First-principles data

At the HSE03 level, the (010) Sc₂Se₃ surface in P2₁/m, no. 11 (slab thickness = 7.6 Å) shows an ionization potential of 6.35 eV.
At the WC level, the (110) surface of Y5Zn in P4/mmm (10.0 Å film) shows a computed band gap of 0.00 eV.
At the SevenNet-0 (machine-learned potential) level, the S_N defect (site 5 of 6) in HfZr₄NbN₆ in P3m1, no. 156 (1 of 18 replaced) (remark: doubtful) shows a substitution energy of 1.35 eV.
At the MS1 level, CaY2SnO6 in R3 shows a computed widest gap near the Fermi level of 4.174 eV and a computed gap between filled and empty levels of 4.174 eV.
According to OFR2, HfGeO₄ in I4₁/amd, no. 141 has a mean electron mass of 0.45 electron masses.
According to DFT (LDA), the (010) InBi surface in Pmmn, no. 59 (slab thickness = 11.3 Å) (remark: doubtful: it includes the strain energy of another functional's geometry) has a surface energy of 0.53 J/m².
According to hybrid DFT (HSE06), Mg4ZnHg3F8 in R-3m has a density of states within about 0.4 eV of the Fermi level of 0.077 states/eV per atom.
At the HSE12s level, a (001) film of CdHgTe2 (about 12 Å thick (on the ordered crystal's own axes), with S for the outermost Te) shows a computed smallest direct gap of 1.215 eV.
According to r2SCAN+D3(BJ), the V_N× defect (site 3 of 4) in TaMo₄CN₄ in P3m1, no. 156 (40 atoms/cell) has a density of states within about 0.4 eV of the Fermi level of 0.355 states/eV per atom.
At the DFT (r2SCAN) level, InAl₃P₂Sb₂ in Cmm2, no. 35 shows a lattice constant a of 8.328 Å, a lattice constant b of 8.392 Å and a lattice constant c of 5.935 Å.
According to hybrid DFT (HSE06), the (100) surface of YbMgGe in Pnma (3.6 Å film) has a computed band gap of 0.60 eV.
At the r2SCAN+SOC level, the Hᵢ× defect in MgTa₃B₈ in P6/mmm, no. 191 (48 atoms/cell) shows a density of states within about 0.4 eV of the Fermi level of 0.207 states/eV per atom.
At the hybrid DFT (HSE06) level, Au3Cu2Zn3 in P-62m shows a density of states within about 0.2 eV of the Fermi level of 0.257 states/eV per atom.
At the HISS level, the (110) surface of SrCaMgAsSb in Cmc21 (8.7 Å film) shows an electron affinity of 2.07 eV.
At the r2SCAN-L level, the Sc_Zr defect in Zr₂Ir₆B in P4/mmm, no. 123 (1 of 8 replaced) (remark: doubtful: it includes the strain energy of another functional's geometry) shows a substitution energy of 0.08 eV.
When undoped Ga0.25Al0.75As (alloy, F-43m) is measured, the band gap is 2.0 eV (300 K, indirect, Schottky barrier photoresponse). According to hybrid DFT (HSE06), the V_Al× defect (site 1 of 6) in ordered Ga₀.₂₅Al₀.₇₅As in P3m1, no. 156 (64 atoms/cell) (remark: doubtful: the moment doesn't fit the electron count, so bands are partly filled on this k-mesh) has a computed widest gap near the Fermi level of 0.896 eV, a computed gap between filled and empty levels of 0.000 eV, a net spin moment of the cell of 1.5 μB and a largest spin moment on one atom of 0.287 μB.
According to HSE12s, the (10-10) BaMnP₂Se₈ surface in P-3, no. 147 (slab thickness = 10.5 Å) has an electron affinity of 5.75 eV.
At the optB88-vdW level, the Cd_Ga defect (site 2 of 2) in Ga₃BP₄ in P-4m2, no. 115 (1 of 12 replaced) (remark: doubtful) shows a net spin moment of the cell of 0.257 μB and a largest spin moment on one atom of 0.024 μB.
According to DFT (r2SCAN), the Zn_Cr defect in K₂LiCrF₆ in Fm-3m, no. 225 (1 of 4 replaced) has a lattice constant a of 7.946 Å, a mean distance from the doped site to its 6 nearest neighbours of 2.040 Å and a change in volume per atom of 0.752 %.
At the DFT (PBEsol) level, the (11-20) surface of LaIrCoO6 in P312 (5.0 Å film) shows a largest spin moment on one atom of 2.551 μB.
At the DFT (LDA) level, the N_P defect in B₄PAs₂Sb in Pmm2, no. 25 (1 of 8 replaced) (remark: doubtful: it includes the strain energy of another functional's geometry) shows a substitution energy of 1.67 eV.
At the DFT (r2SCAN) level, the (010) surface of FeCo5Al6 in Cmmm (12.0 Å film) shows a mean distance to the nearest neighbour of 2.422 Å, a distance between the film's outermost nuclei of 10.09 Å and a shortest distance between two atoms of 2.390 Å.
At the hybrid DFT (HSE06) level, V₂W in Fd-3m, no. 227 shows a density of states within about 0.4 eV of the Fermi level of 0.405 states/eV per atom, a shear modulus (Hill average) of 106.7 GPa, a Young's modulus (Hill average) of 282.1 GPa, an elastic constant C11 of 415.3 GPa, an elastic constant C12 of 190.1 GPa and an elastic constant C44 of 102.8 GPa.
At the DFT (r2SCAN) level, CsRbPdH₄ in P-4n2, no. 118 shows a density of 3.406 g/cm³, a mean distance to the nearest neighbour of 2.056 Å, a lattice constant a of 6.054 Å, a lattice constant c of 8.749 Å, a mean distance from Cs to its 8 nearest neighbours of 3.087 Å and a mean distance from Rb to its 8 nearest neighbours of 3.087 Å.
In experiments on GaS (3-layer polytype, R-3m), the band gap is 2.55 eV (film, room-temperature photoluminescence). At the HSE06+D3(BJ) level, the Ti_Ga defect in GaS in R-3m, no. 166 (12.5% Ti doping) (remark: doubtful: the run may have ended in a false, metastable or unconverged electronic or spin state) shows a computed widest gap near the Fermi level of 0.826 eV and a computed gap between filled and empty levels of 0.000 eV.
At the r2SCAN+D3(BJ)-ATM+SOC level, a sheet of In3Se4 in R-3m (2 layers) shows a density of states within about 0.2 eV of the Fermi level of 0.161 states/eV per atom.
At the r2SCAN+SOC level, the (110) AgAuSn surface in F-43m, no. 216 (slab thickness = 6.8 Å) shows a work function of 4.48 eV.
At the DFT (LDA) level, a (0001) film of Mn3Co (about 8 Å thick) shows a density of states within about 0.2 eV of the Fermi level of 1.368 states/eV per atom.
According to hybrid DFT (HSE06), the (001) pseudobrookite-type FeTi₂O₅ surface (slab thickness = 10.0 Å) has an ionization potential of 5.14 eV.
At the SOGGA level, MgCd₂CuO₄ in Cmmm, no. 65 shows an energy of formation of -1.21 eV per atom.
At the DFT (r2SCAN) level, the (11-20) MgCdZn₂Te₄ surface in P3m1, no. 156 (slab thickness = 11.0 Å) shows an electron affinity of 3.33 eV.
At the HISS level, the (10-10) surface of Cs2SnHgBr6 in R-3 (9.2 Å film) (remark: doubtful: the cells may differ in a second way, such as a distortion that only some of them made, so their differences needn't come from the stated change) shows an electron affinity of 3.34 eV.